crystal & space group & case & theory & remark & result & lab value \\
\hline
As2Se3 & P-3m1 & +2.4% biaxial strain in the (0001) plane & rVV10 & - & volume per atom 25.3 Å3/atom & unstrained As2Se3 (P21/c): volume = 25.62 Å³/atom (diffraction) \\
NaClF6 & R-3 & - & DFT-LDA & doubtful: it relaxed to a cell whose proportions differ from the given one's by over 8% & second-order elastic constant C$_{33}$ 84.48 GPa; second-order elastic constant C$_{44}$ 18.01 GPa; Poisson's ratio (Hill) 0.334; isotropic aggregate V$_P$ 4.261 km s⁻¹; transverse wave speed c$_T$ in a polycrystalline solid 2.128 km s⁻¹; θ$_D$ from elastic constants 317.9 K & - \\
La$_2$NiSn & R3m & - & HSE & - & volume per atom 26.6 Å3/atom & - \\
B$_2$PSb & P$\bar{4}$m2 & - & MACE-MPA-0 (machine-learned potential) & - & lowest optical phonon frequency at Γ (imaginary shown as negative) 151.9 cm-1 & - \\
spinel CuGa$_2$O$_4$ & Fd$\bar{3}$m & - & GGA-PBEsol & - & D(E) averaged from about 0.4 eV below to about 0.4 eV above E$_F$ 0.488 states/eV per atom; spin polarization near E$_F$ -69.63 %; max. atomic spin moment m$_s$ 0.617 μB & - \\
Na$_2$BaSrSb$_2$ & P$\bar{4}$m2 & on the lattice of Na2BaSrAs2 & r²SCAN & - & calculated direct band gap 1.615 eV & - \\
Fe6SbSi & P4/mmm & - & r²SCAN & doubtful: it relaxed to a cell whose proportions differ from the given one's by over 8% & formation energy per atom -0.01 eV atom⁻¹ & - \\
WGe & P2$_1$3 & -1.5% uniaxial strain along [111] & r²SCAN & - & lowest optical phonon frequency at Γ (imaginary shown as negative) 83.41 cm-1 & - \\
Ca$_2$AuZn$_2$ & Immm & - & HSE & - & bulk modulus B 46 GPa & - \\
Pd$_5$SnSe$_2$ & I4/mmm & - & rVV10 & without LO-TO splitting & top zone-centre optical mode 205 cm-1 & - \\
Hf$_2$CrMn$_2$Fe & C2/m & - & r²SCAN+rVV10 & doubtful & net magnetic moment μ 0.65 μB per atom & - \\
La$_3$As$_2$P & P$\bar{3}$m1 & - & MACE-MPA-0 (machine-learned potential) & - & second-order elastic constant C$_{44}$ 52.70 GPa; Poisson's ratio (Hill) 0.222; isotropic aggregate V$_P$ 4.630 km s⁻¹; transverse wave speed c$_T$ in a polycrystalline solid 2.768 km s⁻¹; θ$_D$ from elastic constants 296.6 K & - \\
TaNiSi & F$\bar{4}$3m & - & HSE & - & D(E) averaged from about 0.2 eV below to about 0.2 eV above E$_F$ 0.497 states/eV per atom; ⟨v$_F$⟩ 5.244 10⁵ m/s; VRH shear modulus G 83.67 GPa; E$_{Hill}$ 221.0 GPa; second-order elastic constant C$_{11}$ 308.7 GPa; second-order elastic constant C$_{12}$ 153.4 GPa & - \\
Sn$_3$S$_2$Se$_4$ & P3m1 & -0.5% uniaxial strain along [0001] & DD-RSH-CAM & - & calculated E$_{gap}$ 1.49 eV & - \\
PtAuAg$_2$ & P$\bar{6}$m2 & - & HSE & - & D(E) averaged from about 0.2 eV below to about 0.2 eV above E$_F$ 0.286 states/eV per atom; ⟨v$_F$⟩ 10.90 10⁵ m/s & - \\
CsRbMg$_2$As$_2$ & P4mm & - & GGA-PBEsol & - & formation energy per atom -0.68 eV atom⁻¹ & - \\